DFT results

Task: estimate the MACE-MPA-0 (machine-learned potential) result for BaCu<sub>2</sub>O<sub>2</sub> (I4<sub>1</sub>/amd).
Answer: atomic volume 17 Å3/atom
Experiment gives it a volume of 16.48 Å³/atom (diffraction).

Q: What does DFT (LDA) give for GePb (F-43m) (-1.6% strain applied along the [111] axis)?
A: The atomic volume is 31 Å3/atom.

Task: estimate the optB88-vdW result for PtTaTe<sub>4</sub> (P2/m).
Answer: DOS within ~0.2 eV of E<sub>F</sub> 0.621 states/eV per atom

Task: estimate the DFT-PBEsol result for barium iron tantalate (Ba<sub>2</sub>FeTaO<sub>6</sub>) (P4/mmm) (remark: not the ground state).
Answer: net magnetization 0.4 Bohr magnetons per atom

Task: estimate the MEAM (force field) result for Mn2Fe3Ni5 (P2/m) (remark: doubtful: it relaxed to a cell whose proportions differ from the given one's by over 8%).
Answer: Hill-averaged shear modulus G<sub>H</sub> 61.86 GPa, Hill Young's modulus E<sub>H</sub> 165.6 GPa, isotropic Poisson ratio (VRH) 0.338, longitudinal wave speed c<sub>L</sub> in a polycrystal 5.561 km s⁻¹, aggregate shear-wave velocity V<sub>S</sub> 2.748 km s⁻¹ and Debye temperature derived from elastic moduli 406.1 K

Task: estimate the WC result for KGaHg2 (F-43m).
Answer: E<sub>f</sub> 0.0 eV per atom

Task: estimate the DFT-PBE result for ordered W<sub>0.5</sub>Mo<sub>0.5</sub>O<sub>3</sub> (Pmm2) (at 20 GPa).
Answer: atomic volume 13 Å3/atom

Q: What does r2SCAN+rVV10 give for rock-salt CsF (Fm-3m) (at 4 GPa)?
A: The hole conductivity effective mass (directional harmonic mean) is 1.523 m0.

Task: estimate the HSE06@PBE result for a 2D form of ordered In<sub>0.5</sub>Ga<sub>0.5</sub>Se (remark: doubtful).
Answer: electron affinity χ 4.2 eV

Q: What does GW (G0W0 from PBE) give for zinc silicon nitride (ZnSiN<sub>2</sub>) (R-3m)?
A: The calculated energy gap is 3.4 eV.

Task: estimate the SCAN result for C<sub>3</sub>Ge<sub>2</sub>NbSi<sub>4</sub> (P3m1).
Answer: calculated energy gap 0.0 eV

Q: What does revPBE give for NbHfSi2 (Pmmn) (remark: doubtful: it includes the strain energy of another functional's geometry)?
A: The E<sub>f</sub> is -0.4 eV per atom.

Q: What does DFT-PBEsol give for rock-salt niobium nitride?
A: The atomic volume is 10 Å3/atom.
Experiment gives it a volume of 10.57 Å³/atom (diffraction).

Q: What does DFT-PBEsol give for hexagonal niobium diboride?
A: The lowest optical phonon frequency at Γ (imaginary shown as negative) is 437.8 cm-1.

Q: What does PBE+U give for CoGe<sub>2</sub>O<sub>7</sub>Y (Cmme)?
A: The net magnetization is 0.0 Bohr magnetons per atom.

Q: What does DFT (LDA) give for La<sub>4</sub>MgOS<sub>6</sub> (P6<sub>3</sub>mc) (ε = +3% along [0001], all other strain components zero)?
A: The calculated direct band gap is 2.840 eV.